First-principles data

crystal  space group  case  theory  remark  result  observed
CdCsAs  No. 12  on the lattice of CsZnAs  HSE  -  computed direct gap E_g,dir 0.915 eV  -
Sb2Se2Te  No. 166  -1% uniaxial strain along [0001]  rev-vdW-DF2  doubtful: the gap is so narrow that the bands may be crossed or inverted  computed direct gap E_g,dir 0.133 eV  -
MoCo2Si3  No. 115  -  r²SCAN  -  ρ 6.182 g/cc; mean nearest-neighbour distance 2.349 Å; unit-cell parameter a 3.836 Å; cell length c 5.440 Å; mean Mo-site bond distance (CN = 4) 2.343 Å  -
Fe3Ni  No. 47  -  PBEsol+DMFT  -  maximum PM-phase persistent d-shell moment 1.894 Bohr magnetons; maximum instantaneous local moment of a d shell 2.440 Bohr magnetons; quasi-particle mass in units of the bare band mass 4.258  -
AlSiTe  No. 166  -  r2SCANh  -  computed E_gap 1.6 eV  -
LiNbO2  P63/mmc  -  AM05  -  computed E_gap 1.6 eV  -
WTaN2  No. 36  -  HSEsol  -  computed E_gap 0.0 eV  -
RhPt3  Pmmm  -  r2SCAN+D3(BJ)-ATM  -  computed E_gap 0.0 eV  -
TaTl3Se4  No. 217  -  SOGGA11  -  V/N 45 Å³/atom  -
β-cristobalite SiO2  No. 122  -  r²SCAN  -  computed direct gap E_g,dir 6.526 eV  SiO2 (P42/mnm): optical gap = 8.75 eV (single crystal, 290 K, optical absorption threshold)
TaZrTiSe6  No. 156  +1.5% biaxial strain in the (0001) plane, other dimensions held  r2SCAN+rVV10  -  computed E_gap 0.0 eV  -
ZnHgCd2Te4  No. 25  -  HSE  -  unit-cell parameter a 4.565 Å; lattice constant b 9.127 Å; cell length c 6.463 Å; ρ 6.174 g/cc; mean nearest-neighbour distance 2.755 Å  -